Calculated properties

crystal; space group; case; theory; remark; result; experiment
Ta2ZnGe; Pmmm; -; PET-OMat-S (machine-learned potential); -; formation energy 0.01 eV per atom; -
Au4InGe; R3; -; PBEsol; -; volume 18.5 Å³ per atom; -
SiSn; R-3m; +2% biaxial strain in the (11-20) plane, other dimensions held; PBE; without LO-TO splitting; highest zone-center phonon 409 cm⁻¹; -
CaZn3O4; Amm2; -; HSE06@PBE; -; calculated smallest direct gap 2.833 eV; -
SrCd2Ge2; I4/mmm; -; SevenNet-l3i5 (machine-learned potential); -; volume 24.9 Å³ per atom; volume 24.18 Å³/atom (diffraction)
Ba2YCu3O8; P4/mmm; -3% biaxial strain in the (001) plane, other dimensions held; PBE; -; "energy relative to the unstrained cell 27.47 meV/atom; mean in-plane stress, positive in tension -12.55 GPa"; -
w-AlN; -; (0001) biaxial strain, ε = +0.75%; HSE06@PBE; -; calculated smallest direct gap 5.226 eV; unstrained AlN (adamantine, P63mc): band gap 6.2 eV (300 K)
Ba2ZrTiO6; P4/mmm; +2.4% uniaxial strain along [100]; PET-OMAD-S (machine-learned potential); -; volume 13.7 Å³ per atom; -
La2WS6; R-3; under an applied pressure of 3 GPa; PBE; -; calculated band gap 0.00 eV; -
ScGaN2; R-3m; -; PBE; -; "density 5.586 g/cm³; mean distance to the nearest neighbour 2.186 Å; lattice constant a 3.137 Å; lattice constant c 14.93 Å; mean distance from the Ga site to its 6 nearest neighbours 2.174 Å"; -
NaLiH2; P4/mmm; -1% biaxial strain in the (001) plane; PBE; doubtful; electron effective mass 0.47 electron masses; -
Na4ZrCO6; C2; +1.5% biaxial strain in the (010) plane; PBE; doubtful; hole mass (harmonic mean over directions) 5.715 m_e; -
TaNb2WC4; R3m; -; PBE; -; formation energy -0.42 eV per atom; -
ScTaO4; Cmc21; -; PBEsol; doubtful; electron effective mass 2.08 electron masses; -
orthorhombic MgSiN2; Pna21; (010) biaxial strain, ε = +3%; PBEsol; doubtful; energy relative to the unstrained cell 16.89 meV/atom; -
NaLiTaNbO6; C2; -; SevenNet-l3i5 (machine-learned potential); -; volume 13.5 Å³ per atom; -
CoAg3; P-6m2; (0001) biaxial strain, ε = +1%; RPBE; -; "density of states within about 0.2 eV of the Fermi level 0.723 states/eV per atom; mean Fermi velocity 4.445 10⁵ m/s; spin polarisation near the Fermi level -59.62 %; largest spin moment on one atom 1.884 μB"; -
hexagonal VSi2; -; -; PBEsol; -; volume 12.5 Å³ per atom; volume 12.82 Å³/atom (diffraction)
Hf2As2S; P-3m1; -; PBE; -; formation energy -0.77 eV per atom; -
Hf3S5Se; -; 2D slab, -0.75% in-plane biaxial strain; RPBE; -; electron affinity 4.97 eV; -
GaAl2B3N6; P3m1; -; HSEsol; -; calculated smallest direct gap 5.154 eV; -
β-Cu2HgI4; -; (100) biaxial strain, ε = -1.2%; r2SCAN; -; volume 33.0 Å³ per atom; unstrained Cu2HgI4 (I-42m): volume 32.45 Å³/atom (diffraction)
TaNbC; P3m1; (0001) biaxial strain, ε = +0.75%; PBEsol; -; "lattice constant a 3.126 Å; lattice constant c 4.915 Å; density 11.41 g/cm³; mean distance to the nearest neighbour 2.185 Å; shortest distance from Ta to its first shell of neighbours 2.183 Å; longest distance from Ta to its first shell of neighbours 2.183 Å"; -
Sr2ZrHfO6; P4/mmm; -; PBEsol; -; volume 13.9 Å³ per atom; -
CdInAlO4; Imma; +2.25% shear strain between [001] and [100]; PBE; -; "energy relative to the unstrained cell 1.590 meV/atom; shear stress 1.762 GPa"; -
ZrWTe8; P422; +2.4% strain applied along the [110] axis; PBEsol; -; "density of states within about 0.2 eV of the Fermi level 0.296 states/eV per atom; energy relative to the unstrained cell 3.425 meV/atom; uniaxial stress, positive in tension 1.566 GPa"; -
monoclinic SrBiO3; -; under biaxial strain of +4.5% in the (001) plane, other dimensions fixed; PBEsol; -; "energy relative to the unstrained cell 48.49 meV/atom; mean in-plane stress, positive in tension 10.41 GPa"; -
312 MAX phase Ti3C2Ge; -; (0001) biaxial strain, ε = -1.6%; PBEsol; -; strain normal to the (0001) plane 0.960 %; -
Ta4Nb3C7; R-3m; (0001) biaxial strain, ε = +1.5%; PBEsol; -; strain normal to the (0001) plane -1.094 %; -
ZrSSe; -; 2D slab, -0.8% in-plane biaxial strain; vdW-DF-C09; doubtful; ionization energy 5.66 eV; -
YTaO4; P-4m2; -; r2SCAN; -; volume 11.4 Å³ per atom; YTaO4 (P2/c): volume 12.22 Å³/atom (diffraction)
Al3NPAs; P3m1; -1.2% strain applied along the [0001] axis; PET-OMat-S+D3(BJ) (machine-learned potential); -; "energy relative to the unstrained cell 1.310 meV/atom; uniaxial stress, positive in tension -1.978 GPa"; -